At the r²SCAN level, P substituting for S in Zr4CuSe4S4 (space group I-4m2) (1 in 8) shows a cell parameter a of 7.488 Å, a unit cell dimension c of 10.58 Å, a mean separation between the doped site and its nearest neighbour (NN) of 2.276 Å and a ΔV<sub>atom</sub>/V<sub>atom</sub> of 0.768 %. According to r²SCAN, a Mn substitutional on Mo (MnMo) in CGaMo<sub>2</sub> MAX phase (space group P6<sub>3</sub>/mmc) (1 of 16 replaced) has a cell parameter a of 3.052 Å, a unit cell dimension c of 13.07 Å, an average distance from the impurity site to the 3 nearest atoms of 2.063 Å and a ΔV<sub>atom</sub>/V<sub>atom</sub> of -0.414 %. At the r²SCAN level, Ga substituting for Sn (next to 1 Ge and 3 Sn) in Sn5Ge2Si5 (space group Pm) (1 in 10) shows a cell parameter a of 7.243 Å, a length of lattice vector b of 4.140 Å, a unit cell dimension c of 10.36 Å, an average distance from the impurity site to the 4 nearest atoms of 2.543 Å and a ΔV<sub>atom</sub>/V<sub>atom</sub> of -2.187 %. According to r²SCAN, a Hf substitutional on Pt (Hf<sub>Pt</sub>) in Cu3Au-type Pt<sub>3</sub>V (1 of 24 replaced) has a cell parameter a of 3.917 Å, an average distance from the impurity site to the 12 nearest atoms of 2.793 Å and a ΔV<sub>atom</sub>/V<sub>atom</sub> of 1.408 %. At the r²SCAN level, In substituting for Si in Zr2Si (space group I4/mcm) (1 in 8) shows a cell parameter a of 6.672 Å, a unit cell dimension c of 5.352 Å, an average distance from the impurity site to the 10 nearest atoms of 2.885 Å and a ΔV<sub>atom</sub>/V<sub>atom</sub> of 2.357 %. At the r²SCAN level, bismuth indium gallium sulfide (BiIn<sub>2</sub>GaS<sub>6</sub>) (space group P2<sub>1</sub>/m) shows a cell parameter a of 11.32 Å, a length of lattice vector b of 3.819 Å, a unit cell dimension c of 12.38 Å, a mass per unit volume of 4.872 g/cc, a ⟨d<sub>NN</sub>⟩ of 2.480 Å and a lattice parameter β (conventional cell) of 116.8 deg. As measured, P2W (C2/m) has a = 8.49, b = 3.162, c = 7.456 Å (alpha, monoclinic OsGe2-type, single crystal, single-crystal X-ray diffraction, on the paper's own axes). According to r²SCAN, monoclinic P<sub>2</sub>W has a cell parameter a of 8.480 Å, a length of lattice vector b of 3.192 Å, a unit cell dimension c of 7.475 Å and a lattice parameter β (conventional cell) of 119.3 deg. At the r²SCAN level, an In substitutional on Si (InSi) (next to 8 Nb and 2 Si) in tantalum niobium silicide (TaNb<sub>4</sub>Si<sub>3</sub>) (space group C2/c) (1 of 12 replaced) shows a cell parameter a of 11.30 Å, a length of lattice vector b of 10.07 Å, a unit cell dimension c of 5.139 Å, an average distance from the impurity site to the 10 nearest atoms of 2.747 Å and a ΔV<sub>atom</sub>/V<sub>atom</sub> of 1.966 %. According to r²SCAN, the Ti-Mo-Bi compound Ti<sub>2</sub>MoBi (space group P4/mmm) has a cell parameter a of 3.479 Å and a unit cell dimension c of 5.971 Å. At the r²SCAN level, Sn substituting for Al (site 3 of 4) in In3Al4AsSb6 (space group Cm) (1 in 12) shows a cell parameter a of 7.736 Å, a length of lattice vector b of 4.467 Å, a unit cell dimension c of 25.53 Å, an average distance from the impurity site to the 4 nearest atoms of 2.875 Å and a ΔV<sub>atom</sub>/V<sub>atom</sub> of 1.494 %. As measured, LaCoPO (P4/nmm) has a = 3.968, c = 8.379 Å (powder). According to GGA-PBEsol, LaCoPO (space group P4/nmm) has a cell parameter a of 3.896 Å, a unit cell dimension c of 8.336 Å, a mass per unit volume of 6.424 g/cc, a ⟨d<sub>NN</sub>⟩ of 2.272 Å and a shortest nearest-neighbor distance of 2.216 Å. At the r²SCAN level, a Sn substitutional on In (SnIn) in Sr-Pt-Au-In compound SrPtAuIn (space group R3m) (1 of 8 replaced) shows a cell parameter a of 4.673 Å, a unit cell dimension c of 15.66 Å, an average distance from the impurity site to the 6 nearest atoms of 2.776 Å and a ΔV<sub>atom</sub>/V<sub>atom</sub> of 0.115 %.